Computed values

DFT-PBEsol gives CaNiSnGe2 (I4mm, No. 107) an atomic volume of 19.7 Å³/atom. r2SCAN+D3(BJ) predicts that 2H-TaS2 (P63/mmc, No. 194) has an atomic volume of 19.6 Å³/atom. In experiments on TaS2 (P63/mmc), the volume is 19.18 Å³/atom (diffraction).